Calculations on cubic mercuric telluride (F-43m) (under 6 GPa pressure) with TM yield a volume of 31.2 Å³ per atom. As measured, HgTe (F-43m) at ambient pressure has a volume of 34.01 Å³/atom (diffraction).
Calculations on VFeCoGa (F-43m) (under biaxial strain of +0.8% in the (001) plane) with SevenNet-0 (machine-learned potential) yield an energy relative to the unstrained cell of 0.624 meV/atom and a mean in-plane stress, positive in tension of 1.082 GPa.